CoAs₂O₆ (P3̄1m) was studied in Boltzmann equation in the hybrid HSE06, where its off-diagonal share of the lattice thermal conductivity at 300 K in an HSE06 BTE calculation equals 1.00 % and its mean relative phonon linewidth at 300 K (HSE06) equals 0.9 %. Within r2SCAN meta-GGA, Ba3Pd2Au3 (Cmcm) is found to have an average interband ε_2 from 800 to 2500 nm of 22.0, a mean absorption cross section per unit volume of a small sphere in water at wavelengths from 700 to 1350 nm of 9.3 μm² per μm³ and a mean absorption cross section per unit volume of a small sphere in water at wavelengths from 400 to 700 nm of 22.6 μm² per μm³. CuAu-ordered GaAlAs2 (P-4m2) (bands: hse06, direction: fastest, kelvin: 300, field: 100, length: 50) was studied in ensemble Monte Carlo (on r2SCAN's valleys corrected by HSE06), where its peak drift velocity v_p of electrons equals 1.33 10⁷ cm/s, its electric field to reach 90% of the maximum electron drift velocity equals 12 kV/cm, its drop in electron drift velocity from its peak to its value at twice the peak field equals 12 %, its v_drift (electrons, F = 100 kV/cm) equals 0.98 10⁷ cm/s, its average electron energy at 100 kV/cm equals 0.401 eV and its average electron velocity over the first 50 nm at 100 kV/cm equals 1.94 10⁷ cm/s. Within r2SCAN+DMFT at 600 K with a fixed double counting, CsCr₂Se₄ (P2/m) is found to have a resistivity change with the assumed scattering rate scaled by 0.1 of 37 % and a κ_el (DMFT, PM phase, T = 600 K) of 3.3 W/(m·K). Within the bands' velocities (r2SCAN, with PBEsol's spin-orbit correction), Y₃GeTe₂ (Immm) is found to have an ω_p (r2SCAN + SOC correction, if any) of 3.66 eV. Within HSE06 hybrid DFT, sulvanite-type Cu₃TaTe₄ is found to have a calculated bandgap of 1.7 eV. SrRh2As2 (I4/mmm) was studied in r2SCAN meta-GGA, where its ω_max(Γ) without LO-TO splitting equals 242 1/cm, its lowest optic-mode frequency ω_opt,min equals 94 1/cm and its vibrational frequency of strontium moving in phase with its own copies equals 90.1 1/cm. Within r2SCAN meta-GGA, the GdMgSn (112) surface (I4/mmm) is found to have a specific surface energy of 0.9 J m⁻². Within a learned potential, harmonic, on a structure that the potential relaxed and DFT didn't, NiAs-type TiSb (P63/mmc) is found to have a frequency of the softest zone-centre optic mode with a machine-learning interatomic potential (negative when imaginary) of 143 1/cm, an ω_max(Γ) (MLIP, no LO-TO splitting) of 247 1/cm, a phonon ω_min over cell-doubling q (ML potential, < 0 if imaginary) of 35 1/cm, a largest imaginary phonon frequency from a machine-learning potential (given as negative, 0 if none) of 0 1/cm, a highest phonon wavenumber calculated with a machine-learning force field of 260 1/cm and a first moment of the normalised phonon DOS from a machine-learned potential of 170 1/cm. Sc4Co3Ru (P4/mmm) was studied in r2SCAN, for the best-conducting or the mean polarisation (remark: above a zero of ε1 at 0.56 eV that is too damped to count), where its first plasmon energy E_p (best-conducting or mean polarisation) equals 12.83 eV. Sr₅In₂Bi₆ (Pbam) was studied in r2SCAN meta-GGA, where its ratio of the second-largest to the largest principal plasma energy equals 0.97, its solar absorptance of a flat surface equals 62 %, its visible light transmittance of a film 200 nm thick equals 0.00 %, its plasmonic figure of merit −ε′/ε″ at 555 nm equals 0.00, its optical reflectivity at a wavelength of 555 nm equals 43 % and its reflectance difference between polarizations at 555 nm equals 3 points. the HfWSi (112) surface (Pnma) was studied in r2SCAN+rVV10, where its workfunction equals 4.4 eV. The (100) surface of pyrite-type MgSe2 (Pa-3) was studied in r2SCAN+rVV10, where its specific surface energy equals 0.5 J m⁻². Tl₂BaO₂ (R3̄m) was studied in r2SCAN+rVV10, where its density equals 8.63 g/cm^3, its formation energy with respect to competing phases equals 28 meV/atom and its atomization energy per atom equals 4.08 eV atom⁻¹. Within an independent-particle absorption spectrum (r2SCAN+U, shifted to HSE06's gap), Fe2O(PO4) (C2/c) (gap: HSE06, wavelength: 589, thickness: 200) is found to have a calculated blueshift of the optical absorption onset from the electronic band gap of 0.15 eV, a n(589 nm) of 1.67 and a birefringence at 589 nm of 0.640. Within HSE06 hybrid DFT, LaY₃Sc₄O₁₂ (Pm) is found to have a volume per atom of 12 Å³ per atom. In experiments on P4S4 (C2/c), the volume is 23.57 Å³/atom (diffraction). Within r2SCAN+D4, α-P₄S₄ is found to have a volume per atom of 23 Å³ per atom. Within a photodiode's simulation (drift-diffusion, with HSE06's gap and carriers and r2SCAN+rVV10's spectrum), Zn2Si2AsP3 (C2) (remark: for evenly absorbed light, since the calculation absorbs none) is found to have a photodiode 3 dB bandwidth of 78.03 GHz and a J_sat of 38035.3 A/cm². Within AMSET without the carriers' screening of phonons (r2SCAN's bands fitted to HSE06's, with spin-orbit coupling), In2Te2S (Cc) is found to have a POP share of the total hole scattering rate at 600 K (pure crystal) of 92 %, an AMSET peak σS² along the most favorable axis divided by σS² along the least favorable axis at equal p-type doping and 600 K of 1.3, a doping-optimised p-type AMSET power factor along the most favourable axis at 600 K of 7.3 μW/(cm K²), an AMSET electrical conductivity at 600 K for a hole concentration of 10¹⁹ cm⁻³ of 13 S/cm and an AMSET-calculated mobility at 600 K for a hole concentration of 10¹⁹ cm⁻³ of 8 cm² V⁻¹ s⁻¹. Sr₃Sn₂O₇ (Cmcm) was studied in r2SCANh, where its calculated bandgap equals 4.1 eV. the Sr₂Au₅Zn₅ (011) surface (Cmmm) was studied in r2SCAN meta-GGA, where its specific surface energy equals 0.9 J m⁻². SbAs₃Te₆ (P2₁/m) was studied in r2SCAN+rVV10, where its formation energy from the elements equals 0.0 eV atom⁻¹. The (001) surface of Ba4ZrNb9O18 (I4/mmm) was studied in r2SCAN meta-GGA, where its specific surface energy equals 1.1 J m⁻². Within r2SCAN meta-GGA, Sc₂S₃ (Fddd) (temperature: 300) is found to have a lattice contribution to the thermal conductivity at 300 K, maximized over direction (Boltzmann equation, r2SCAN functional) of 5.49 W/(m·K), a direction-averaged phonon thermal conductivity of the isotopically pure crystal at 300 K from the Boltzmann transport equation with r2SCAN of 5.33 W/(m·K), a proportion of the scattering of heat-conducting phonons due to four-phonon processes at 300 K with the r²SCAN meta-GGA of 3.61 %, a cutoff MFP giving half of the total lattice thermal conductivity at 300 K by the BTE with the r2SCAN meta-GGA of 60.0 nm, a BTE-calculated LTC along the a axis at 300 K using r2SCAN of 5.33 W/(m·K) and a κ_L along b at 300 K (r2SCAN, phonon BTE) of 5.49 W/(m·K).